First-principles data

When PtCu [Pmmn] (on the lattice of PtPd) is calculated with rMS-RPBEl, the density of states within about 0.2 eV of the Fermi level is 0.964 states/eV per atom and the mean Fermi velocity is 3.325 10⁵ m/s. We ran r2SCAN meta-GGA on GaOs [#221] (in the unit cell of FeGa) (remark: without LO-TO splitting) and found that its highest zone-center phonon is 250 cm⁻¹. We ran DFT (PBEsol) on Pd3AuZn4 [P4/mmm] and found that its formation energy is -0.48 eV per atom. When AlZn3 [#2] is calculated with HISS, the volume is 15.4 Å³ per atom. When Mn4Pd3Pt [P4/mmm] is calculated with r2SCAN meta-GGA (remark: not the ground state; without LO-TO splitting), the highest zone-center phonon is 244 cm⁻¹. We ran DFT (PBEsol) on Nb4C2SnS [#187] (remark: without LO-TO splitting) and found that its highest zone-center phonon is 661 cm⁻¹. When ordered Ba0.5Ca0.5N6 [#6] is calculated with optB88-vdW, the formation energy is -0.24 eV per atom. We ran WC on ordered Ba2Zn0.5Cd0.5 [#10] (remark: doubtful: it relaxed to a cell whose proportions differ from the given one's by over 8%) and found that its volume is 37.9 Å³ per atom. We ran PBEsol+SOC on GaPdV2 [#123] (remark: doubtful: it includes the strain energy of another functional's geometry) and found that its formation energy is -0.29 eV per atom. When MoSi2-type Zr2Pd [I4/mmm] is calculated with EAM (force field), the volume is 21.0 Å³ per atom. When it is measured, the volume is 19.87 Å³/atom (diffraction). We ran TASK on ZnTlF3 [#221] (remark: doubtful) and found that its hole mass (harmonic mean over directions) is 1.874 m_e. When ordered In0.5Al0.5N [#156] (external pressure of 2 GPa) is calculated with r2SCAN meta-GGA, the lattice constant a is 3.295 Å, the lattice constant c is 5.439 Å, the density is 5.514 g/cm³, the mean distance to the nearest neighbour is 1.944 Å, the shortest distance from Al to its first shell of neighbours is 1.853 Å and the longest distance from Al to its first shell of neighbours is 1.978 Å. When ordered Ta0.5Nb0.5As2 [#8] (-1.5% [001] uniaxial strain) is calculated with r2SCAN meta-GGA, the energy relative to the unstrained cell is 3.252 meV/atom and the uniaxial stress, positive in tension is -3.869 GPa. When Sn2Hf [#139] is calculated with r2SCAN+rVV10+SOC, the calculated band gap is 0.00 eV. We ran r2SCAN meta-GGA on Al2AgCuO4 [#82] and found that its volume is 11.8 Å³ per atom. When Pb2TlKBr6 [#146] is calculated with HSE06 hybrid DFT, the calculated band gap is 3.18 eV.